{"compound": "BaTeSe2", "space_group": "P4mm", "method": "r2SCAN", "unit cell dimension a [Å]": 5.413, "unit-cell parameter c [Å]": 4.350, "theoretical density [g cm⁻³]": 5.509, "average nearest-neighbour interatomic distance [Å]": 2.953, "shortest Se nearest-neighbour distance [Å]": 2.786, "longest Se–neighbour distance in the first coordination sphere [Å]": 2.786}
{"compound": "ThSe2Cl2", "space_group": "C2/m", "system": "+3% biaxial strain in the (001) plane", "method": "r2SCAN+D3(BJ)", "unit cell dimension a [Å]": 7.153, "cell length b [Å]": 13.75, "unit-cell parameter c [Å]": 6.718, "theoretical density [g cm⁻³]": 4.988, "average nearest-neighbour interatomic distance [Å]": 2.630, "shortest Cl nearest-neighbour distance [Å]": 2.808}
{"compound": "Hf2ZrIr6Pt3", "space_group": "C2/m", "system": "(001) in-plane biaxial strain of +0.75%", "method": "r2SCAN", "unit cell dimension a [Å]": 9.718, "cell length b [Å]": 5.681, "unit-cell parameter c [Å]": 6.837, "theoretical density [g cm⁻³]": 19.24, "average nearest-neighbour interatomic distance [Å]": 2.789, "shortest Zr nearest-neighbour distance [Å]": 2.799}
{"compound": "PdAl2", "space_group": "Fm-3m", "method": "r2SCAN", "unit cell dimension a [Å]": 5.901, "theoretical density [g cm⁻³]": 5.183, "average nearest-neighbour interatomic distance [Å]": 2.555, "mean interatomic distance between aluminum and its 4 nearest neighbouring atoms [Å]": 2.555}
{"compound": "KSnFI2", "space_group": "P21/m", "system": "-3% biaxial strain in the (001) plane", "method": "r2SCAN+D3(BJ)", "unit cell dimension a [Å]": 8.018, "cell length b [Å]": 4.353, "unit-cell parameter c [Å]": 9.443, "theoretical density [g cm⁻³]": 4.647, "average nearest-neighbour interatomic distance [Å]": 2.627, "shortest I nearest-neighbour distance [Å]": 3.106}
{"compound": "Pb5Se4Te", "space_group": "R-3m", "system": "(0001) in-plane biaxial strain of -1%", "method": "HSE06", "unit cell dimension a [Å]": 4.367, "unit-cell parameter c [Å]": 54.59, "theoretical density [g cm⁻³]": 8.175, "average nearest-neighbour interatomic distance [Å]": 3.095, "shortest Pb nearest-neighbour distance [Å]": 3.077, "longest Pb–neighbour distance in the first coordination sphere [Å]": 3.217}
{"compound": "BeO", "space_group": "F-43m", "method": "r2SCAN", "unit cell dimension a [Å]": 3.801, "theoretical density [g cm⁻³]": 3.024, "average nearest-neighbour interatomic distance [Å]": 1.646, "mean interatomic distance between oxygen and its 4 nearest neighbouring atoms [Å]": 1.646, "lab value": "BeO (P63mc): density 3 g/cm³ (fiber)"}
{"compound": "Zr2ZnAl", "space_group": "Cmmm", "method": "PBEsol", "unit cell dimension a [Å]": 6.024, "cell length b [Å]": 8.026, "unit-cell parameter c [Å]": 3.023, "theoretical density [g cm⁻³]": 6.243, "average nearest-neighbour interatomic distance [Å]": 2.929}
{"compound": "CoCu5", "space_group": "P4/mmm", "system": "+2.25% uniaxial strain along [001]", "method": "r2SCAN", "unit cell dimension a [Å]": 2.470, "unit-cell parameter c [Å]": 11.26, "theoretical density [g cm⁻³]": 9.108, "average nearest-neighbour interatomic distance [Å]": 2.470, "shortest Co nearest-neighbour distance [Å]": 2.470, "longest Co–neighbour distance in the first coordination sphere [Å]": 2.570}
{"compound": "α-ZrSi", "space_group": "Pnma", "method": "r2SCAN", "unit cell dimension a [Å]": 7.006, "cell length b [Å]": 3.794, "unit-cell parameter c [Å]": 5.316, "theoretical density [g cm⁻³]": 5.608, "average nearest-neighbour interatomic distance [Å]": 2.601, "mean interatomic distance between silicon and its 9 nearest neighbouring atoms [Å]": 2.717, "lab value": "a = 6.993, b = 3.784, c = 5.3 Å (powder, Debye-Scherrer XRD, on the paper's own axes), density 5.56 g/cm³ (B27 orthorhombic)"}
{"compound": "FrCsIn2S4", "space_group": "C2", "method": "r2SCAN", "remark": "doubtful: two programs disagree under PBEsol", "unit cell dimension a [Å]": 8.116}
{"compound": "HfV2Rh9", "space_group": "P-3m1", "system": "(0001) in-plane biaxial strain of +1.6%", "method": "r2SCAN", "unit cell dimension a [Å]": 5.495, "unit-cell parameter c [Å]": 6.559, "theoretical density [g cm⁻³]": 11.68, "average nearest-neighbour interatomic distance [Å]": 2.664, "shortest V nearest-neighbour distance [Å]": 2.656, "longest V–neighbour distance in the first coordination sphere [Å]": 2.749}
{"compound": "Li6PO5Br", "space_group": "F-43m", "method": "HSE06", "unit cell dimension a [Å]": 8.275, "theoretical density [g cm⁻³]": 2.726, "average nearest-neighbour interatomic distance [Å]": 1.855, "lab value": "a = 8.297 Å (X-ray diffraction)"}
{"compound": "Se2S", "space_group": "C2", "system": "-0.5% biaxial strain in the (010) plane", "method": "HSE06+D3", "unit cell dimension a [Å]": 7.768, "cell length b [Å]": 4.783, "unit-cell parameter c [Å]": 4.690, "theoretical density [g cm⁻³]": 3.621, "average nearest-neighbour interatomic distance [Å]": 2.200, "shortest Se nearest-neighbour distance [Å]": 2.200}
{"compound": "Ba2ZnSn", "space_group": "Fm-3m", "method": "r2SCAN", "unit cell dimension a [Å]": 8.374, "theoretical density [g cm⁻³]": 5.189, "average nearest-neighbour interatomic distance [Å]": 3.626}
{"compound": "YRh2B2C", "space_group": "I4/mmm", "method": "r2SCAN", "unit cell dimension a [Å]": 3.768, "unit-cell parameter c [Å]": 10.35, "theoretical density [g cm⁻³]": 7.422, "average nearest-neighbour interatomic distance [Å]": 1.917}
{"compound": "TiZrS3Se", "space_group": "Pm", "method": "HSE06+D3", "unit cell dimension a [Å]": 6.006, "cell length b [Å]": 3.564, "unit-cell parameter c [Å]": 6.170, "theoretical density [g cm⁻³]": 3.950, "average nearest-neighbour interatomic distance [Å]": 2.468, "mean interatomic distance between titanium and its 6 nearest neighbouring atoms [Å]": 2.474}
{"compound": "In4P2AsSb", "space_group": "P3m1", "system": "(0001) in-plane biaxial strain of -3%", "method": "r2SCAN", "unit cell dimension a [Å]": 4.185, "unit-cell parameter c [Å]": 14.47, "theoretical density [g cm⁻³]": 5.430, "average nearest-neighbour interatomic distance [Å]": 2.593, "shortest Sb nearest-neighbour distance [Å]": 2.716, "longest Sb–neighbour distance in the first coordination sphere [Å]": 2.818}
{"compound": "LaPdBi", "space_group": "F-43m", "method": "r2SCAN", "unit cell dimension a [Å]": 6.925, "theoretical density [g cm⁻³]": 9.087, "average nearest-neighbour interatomic distance [Å]": 2.999, "lab value": "a = 6.82 Å"}
{"compound": "GaSnSb", "space_group": "P-3m1", "system": "ε_[1-100] = -3%, uniaxial", "method": "r2SCAN", "unit cell dimension a [Å]": 4.374, "unit-cell parameter c [Å]": 10.94, "theoretical density [g cm⁻³]": 5.569, "average nearest-neighbour interatomic distance [Å]": 2.633, "shortest Sb nearest-neighbour distance [Å]": 2.683, "longest Sb–neighbour distance in the first coordination sphere [Å]": 2.824}
{"compound": "Zr2TiNi", "space_group": "P4mm", "method": "PBEsol", "unit cell dimension a [Å]": 3.077, "unit-cell parameter c [Å]": 7.389, "theoretical density [g cm⁻³]": 6.859, "average nearest-neighbour interatomic distance [Å]": 2.713}
{"compound": "PbMn2I6", "space_group": "C2/m", "method": "r2SCAN+rVV10", "unit cell dimension a [Å]": 18.31, "cell length b [Å]": 4.231, "unit-cell parameter c [Å]": 8.749, "theoretical density [g cm⁻³]": 5.405, "average nearest-neighbour interatomic distance [Å]": 2.941, "lattice parameter β (conventional cell) [deg]": 102.0}
{"compound": "AlPd3", "space_group": "Pm-3m", "method": "r2SCAN", "unit cell dimension a [Å]": 3.872, "theoretical density [g cm⁻³]": 9.905, "average nearest-neighbour interatomic distance [Å]": 2.738}
{"compound": "B2 CoAl", "space_group": "Pm-3m", "method": "PBEsol", "unit cell dimension a [Å]": 2.823, "theoretical density [g cm⁻³]": 6.344, "average nearest-neighbour interatomic distance [Å]": 2.444, "mean interatomic distance between cobalt and its 8 nearest neighbouring atoms [Å]": 2.444, "lab value": "a = 2.863 Å (B2), density 6.04 g/cm³ (cubic, theoretical density)"}
{"compound": "ScAgO2", "space_group": "P6_3/mmc", "system": "(0001) in-plane biaxial strain of +0.5%", "method": "PBEsol", "unit cell dimension a [Å]": 3.205, "unit-cell parameter c [Å]": 12.27, "theoretical density [g cm⁻³]": 5.625, "average nearest-neighbour interatomic distance [Å]": 2.069, "shortest O nearest-neighbour distance [Å]": 2.056, "longest O–neighbour distance in the first coordination sphere [Å]": 2.108}
{"compound": "low-pressure Mg3BN3", "system": "(0001) in-plane biaxial strain of -1%", "method": "HSE06", "unit cell dimension a [Å]": 3.495, "unit-cell parameter c [Å]": 16.10, "theoretical density [g cm⁻³]": 2.452, "average nearest-neighbour interatomic distance [Å]": 1.733, "shortest B nearest-neighbour distance [Å]": 1.336, "longest B–neighbour distance in the first coordination sphere [Å]": 1.336, "lab value": "Mg3BN3 (hexagonal, Mg3BN3(I), low-pressure phase, P63/mmc): density 2.4 g/cm³ (calculated from lattice parameters); unstrained Mg3BN3 (P63/mmc): a = 3.545, c = 16.035 Å (diffraction)"}
{"compound": "ScInSe2", "space_group": "P6_3/mmc", "system": "(0001) in-plane biaxial strain of +2%", "method": "HSE06", "unit cell dimension a [Å]": 3.983, "unit-cell parameter c [Å]": 15.27, "theoretical density [g cm⁻³]": 5.029, "average nearest-neighbour interatomic distance [Å]": 2.874, "shortest Sc nearest-neighbour distance [Å]": 2.741, "longest Sc–neighbour distance in the first coordination sphere [Å]": 2.741}
{"compound": "RuPdAs", "space_group": "F-43m", "method": "r2SCAN", "unit cell dimension a [Å]": 5.746, "theoretical density [g cm⁻³]": 9.890, "average nearest-neighbour interatomic distance [Å]": 2.488}
{"compound": "Ca2SSe", "space_group": "R-3m", "system": "ε_[0001] = +0.75%, uniaxial", "method": "r2SCAN", "unit cell dimension a [Å]": 4.108, "unit-cell parameter c [Å]": 20.34, "theoretical density [g cm⁻³]": 3.204, "average nearest-neighbour interatomic distance [Å]": 2.898, "shortest Ca nearest-neighbour distance [Å]": 2.881, "longest Ca–neighbour distance in the first coordination sphere [Å]": 2.950}
{"compound": "Al2Se5", "space_group": "C2/m", "system": "ε_[010] = -2%, uniaxial", "method": "r2SCAN+D3(BJ)", "unit cell dimension a [Å]": 12.80, "cell length b [Å]": 3.699, "unit-cell parameter c [Å]": 9.100, "theoretical density [g cm⁻³]": 4.317, "average nearest-neighbour interatomic distance [Å]": 2.406, "shortest Se nearest-neighbour distance [Å]": 2.334}
{"compound": "In6P5Sb", "space_group": "P3m1", "method": "r2SCAN", "unit cell dimension a [Å]": 4.239, "unit-cell parameter c [Å]": 21.00, "theoretical density [g cm⁻³]": 4.907, "average nearest-neighbour interatomic distance [Å]": 2.581}
{"compound": "In2O3", "space_group": "C2/m", "method": "r2SCAN", "remark": "doubtful: two programs disagree under PBEsol", "unit cell dimension a [Å]": 12.12}